Mn<sub>3</sub>Ni<sub>2</sub>Al [Cmmm] by r2SCAN => volume per atom 13.1 Å3/atom
YbPO<sub>4</sub> [I4<sub>1</sub>/a] by r2SCAN => volume per atom 10.5 Å3/atom [experiment: YbPO4 (I41/amd): volume 11.52 Å³/atom (diffraction)]
Rb<sub>4</sub>AgAu<sub>3</sub> [Im-3m] by r2SCAN => volume per atom 35.1 Å3/atom
PbSO<sub>4</sub> [Cmcm] by r²SCAN+rVV10 => volume per atom 14.9 Å3/atom
MnOsO4 [P2/c] by r²SCAN+U => volume per atom 11.0 Å3/atom
VWC<sub>2</sub> [P-6m2] by r2SCAN => volume per atom 9.8 Å3/atom
HfVF<sub>6</sub> [R-3] by r2SCAN => volume per atom 16.2 Å3/atom [experiment: HfVF6 (Fm-3m): volume 16.25 Å³/atom (diffraction)]
CsCuSe [R-3c] by r²SCAN+rVV10 => volume per atom 35.0 Å3/atom
AgBS<sub>2</sub> [R3] by HSEsol => volume per atom 26.2 Å3/atom
CaVO<sub>3</sub> [Imma] by r2SCAN => volume per atom 10.7 Å3/atom
FePO4 [Cmcm] by r²SCAN+U => volume per atom 10.8 Å3/atom [experiment: FePO4 (P3121): volume 13.94 Å³/atom (diffraction)]
Cs<sub>2</sub>ScF<sub>5</sub> [P4/mmm] by r2SCAN => volume per atom 23.0 Å3/atom
U<sub>2</sub>CS [C2/m] by r2SCAN => volume per atom 18.7 Å3/atom
Y4FeI4 [Ibam] by r²SCAN+rVV10 => volume per atom 35.0 Å3/atom
Sr<sub>2</sub>CrVO<sub>6</sub> [Fm-3m] by r²SCAN+U => volume per atom 11.3 Å3/atom
NaAgO<sub>2</sub> [Cmcm] by r²SCAN+rVV10 => volume per atom 13.9 Å3/atom